First-principles data

[DFT (LDA)] Cs2CaI4 (space group I4/mmm), +0.8% biaxial strain in the (001) plane: theoretical Eg^dir = 3.611 eV
[hybrid DFT (HSE06)] rubidium tellurite (Rb₂TeO₃) (space group P321), -1.5% biaxial strain in the (0001) plane: theoretical Eg^dir = 4.962 eV, ΔE vs. the undeformed cell = 1.826 meV per atom, mean in-plane normal stress in the tension-positive convention = -0.841 GPa
[DFT (r2SCAN)] stishovite (SiO2) (space group P42/mnm): theoretical Eg^dir = 6.483 eV; vs experimental value: optical gap 8.75 eV (single crystal, 290 K, optical absorption threshold)
[hybrid DFT (HSE06)] CsAuS (space group Cmcm): theoretical Eg^dir = 2.999 eV
[DFT (r2SCAN)] Cd₂Mg₃S₂Te₃ (space group R3m): theoretical Eg^dir = 1.093 eV
[hybrid DFT (HSE06)] Ge₂S₃ (space group R3̄), +2% uniaxial strain along [0001], other dimensions held: theoretical Eg^dir = 1.125 eV
[hybrid DFT (HSE06)] Li₄MgN₂ (space group R3̄m): theoretical Eg^dir = 1.146 eV
[DFT (r2SCAN)] MgBeGe₂P₄ (space group I4̄): theoretical Eg^dir = 1.620 eV
[hybrid DFT (HSE06)] MgTe (space group F-43m), -3% biaxial strain in the (111) plane, other dimensions held: theoretical Eg^dir = 3.451 eV; vs experimental value: unstrained MgTe (F-43m): band gap 3.6 eV
[hybrid DFT (HSE06)] GaAl4N2P3 (space group I-4m2), -1.2% biaxial strain in the (001) plane: theoretical Eg^dir = 0.488 eV
[hybrid DFT (HSE06)] Ga₄PAs₂Sb (space group P4̄2m), on the lattice of Al4PAs2Sb: theoretical Eg^dir = 0.864 eV
[DFT (LDA)] ordered In₀.₂₅Al₀.₇₅Sb (space group Pmm2), +1.6% uniaxial strain along [100]: theoretical Eg^dir = 0.936 eV
[B3LYP] In3P2Sb (space group I-4m2), at 1 GPa: theoretical Eg^dir = 0.928 eV
[DD-RSH-CAM] MgAl2Te4 (space group R-3m): theoretical Eg^dir = 1.538 eV
[DFT (r2SCAN)] pyrochlore lutetium titanate, at 1.5 GPa: theoretical Eg^dir = 3.135 eV
[hybrid DFT (HSE06)] Zn₂Si₂PSb₃ (space group C2): theoretical Eg^dir = 1.318 eV